First-principles data

1. Mo₃O (P-31c, #163): DFT (PBEsol) density of states within about 0.4 eV of the Fermi level 0.797 states/eV per atom
2. Ta₂Nb₂V₃N₇ (C2/m, #12), (001) in-plane biaxial strain of +2.4%, no out-of-plane cell relaxation: r2SCAN meta-GGA density of states within about 0.4 eV of the Fermi level 0.544 states/eV per atom, energy relative to the unstrained cell 20.57 meV/atom, mean in-plane stress, positive in tension 13.21 GPa
3. Cs₄PF (Pmn2₁, #31), ε_biax = +4.5% in the (001) plane: DFT-LDA density of states within about 0.4 eV of the Fermi level 0.351 states/eV per atom
4. PtAu (Fd-3m, #227): RPBE density of states within about 0.4 eV of the Fermi level 0.652 states/eV per atom
5. Ca₂RuO₄ (Cmce, #64): rSCAN density of states within about 0.4 eV of the Fermi level 0.226 states/eV per atom, spin polarisation near the Fermi level -79.07 %, largest spin moment on one atom 1.471 μB; vs experiment: Ca2RuO4 (Pbca): ordered moment = 1.3 μB (for Ru, by neutron diffraction, on a powder)
6. Mo₃ReS₄Se₄ (P3m1, #156), ε_biax = -1.5% in the (0001) plane: r2SCAN+rVV10 density of states within about 0.4 eV of the Fermi level 0.191 states/eV per atom, spin polarisation near the Fermi level 47.70 %, largest spin moment on one atom 0.751 μB
7. PbSi2Ge3 (C222): PW91 density of states within about 0.4 eV of the Fermi level 0.084 states/eV per atom
8. NbMo₂WS₈ (P-6m2, #187): PBE+D3(BJ) (remark: doubtful) density of states within about 0.4 eV of the Fermi level 0.188 states/eV per atom
9. CoNi3Si8 (C2/m): PW91 density of states within about 0.4 eV of the Fermi level 0.214 states/eV per atom
10. ordered Ba₀.₅Sr₀.₅Pt₅ (P6/mmm, #191): LAK density of states within about 0.4 eV of the Fermi level 0.705 states/eV per atom
11. IrFe (R-3m, #166): DFT-LDA density of states within about 0.4 eV of the Fermi level 1.042 states/eV per atom, largest spin moment on one atom 2.162 μB
12. Ta₂NbN₃ (P6₃/mmc, #194): r2SCAN meta-GGA density of states within about 0.4 eV of the Fermi level 0.251 states/eV per atom
13. ordered ScTe₀.₅Se₀.₅ (P3m1, #156), ε_biax = -0.8% in the (0001) plane: PBE+D3(BJ) (remark: doubtful: the average over energy may be far from the value at the Fermi level itself, and can even change the other way) density of states within about 0.4 eV of the Fermi level 0.591 states/eV per atom
14. WV₃O₈ (C2/m, #12): vdW-DF-C09 density of states within about 0.4 eV of the Fermi level 0.511 states/eV per atom, spin polarisation near the Fermi level 78.47 %, largest spin moment on one atom 1.510 μB
15. CrN (I4/mmm): DFT (PBEsol) (remark: doubtful) density of states within about 0.4 eV of the Fermi level 0.637 states/eV per atom
16. TiTaNbC₃ (P-3m1, #164), at 4 gigapascals: DFT-LDA density of states within about 0.4 eV of the Fermi level 0.310 states/eV per atom